First-principles data

Within r2SCAN meta-GGA, monoclinic MnNiV2O7 [C2] (-1.5% axial strain in the [001] direction) (remark: not the ground state) is found to have an a-axis length of 6.386 Å, a lattice parameter b of 8.608 Å, a c of 4.900 Å, a density ρ of 4.134 g/cm3, a mean distance to the closest neighbouring atom of 1.773 Å and a shortest Ni nearest-neighbour distance of 2.033 Å. Within r2SCAN meta-GGA, cubic V3W5 [Im-3m] (+2.4% axial strain in the [111] direction) is found to have an a-axis length of 6.214 Å, a density ρ of 14.85 g/cm3, a mean distance to the closest neighbouring atom of 2.671 Å, a shortest V nearest-neighbour distance of 2.671 Å, a first-shell V bond distance (max.) of 2.748 Å and a mean ε_trans of -0.835 %. HfSn4S8Se2 [C2/m] (-1.5% biaxial strain in the (001) plane) was studied in r²SCAN+D3(BJ), where its a-axis length equals 22.57 Å, its lattice parameter b equals 3.620 Å, its c equals 8.851 Å, its density ρ equals 5.070 g/cm3, its mean distance to the closest neighbouring atom equals 2.564 Å and its shortest Se nearest-neighbour distance equals 2.657 Å. CdGeP2 chalcopyrite ((001) in-plane biaxial strain of +3%) was studied in HSE06 hybrid DFT, where its a-axis length equals 5.934 Å, its c equals 10.45 Å, its density ρ equals 4.457 g/cm3, its mean distance to the closest neighbouring atom equals 2.412 Å, its shortest Cd nearest-neighbour distance equals 2.609 Å and its first-shell Cd bond distance (max.) equals 2.609 Å. As measured, unstrained CdGeP2 (chalcopyrite, I-42d) has a density of 4.48 g/cm³. As measured, unstrained CdGeP2 (tetragonal, I-42d) has a = 5.743, c = 10.774 Å. Within HSE06 hybrid DFT, C3H9Br2IS [C2/c] is found to have an a-axis length of 15.59 Å, a c of 15.47 Å, a density ρ of 2.177 g/cm3, a mean distance to the closest neighbouring atom of 1.436 Å, a conventional-cell β of 114.5 degrees and a shortest H nearest-neighbour distance of 1.088 Å. In experiments on it, a = 15.057, b = 9.757, c = 14.982 Å (single crystal, 293 K, single-crystal X-ray diffraction, on the paper's own axes). Within r²SCAN+D3(BJ), ZrSnSe2Te2 [P-3m1] (-3% biaxial strain in the (0001) plane) is found to have an a-axis length of 3.816 Å, a c of 13.25 Å, a density ρ of 6.193 g/cm3, a mean distance to the closest neighbouring atom of 2.791 Å, a shortest Sn nearest-neighbour distance of 2.882 Å and a first-shell Sn bond distance (max.) of 2.882 Å. trigonal SnPtS4 [P3m1] ((0001) in-plane biaxial strain of -1%) was studied in rev-vdW-DF2, where its a-axis length equals 3.585 Å, its c equals 11.27 Å, its density ρ equals 5.851 g/cm3, its mean distance to the closest neighbouring atom equals 2.484 Å, its shortest Pt nearest-neighbour distance equals 2.403 Å and its first-shell Pt bond distance (max.) equals 2.407 Å. Within r2SCAN meta-GGA, ZnTe [Pnma] is found to have an a-axis length of 8.933 Å, a lattice parameter b of 4.275 Å, a c of 6.479 Å, a density ρ of 5.180 g/cm3, a mean distance to the closest neighbouring atom of 2.597 Å and a shortest Te nearest-neighbour distance of 2.597 Å. In experiments on ZnTe (cubic, F-43m), the density is 5.636 g/cm³ (single crystal, 298 K).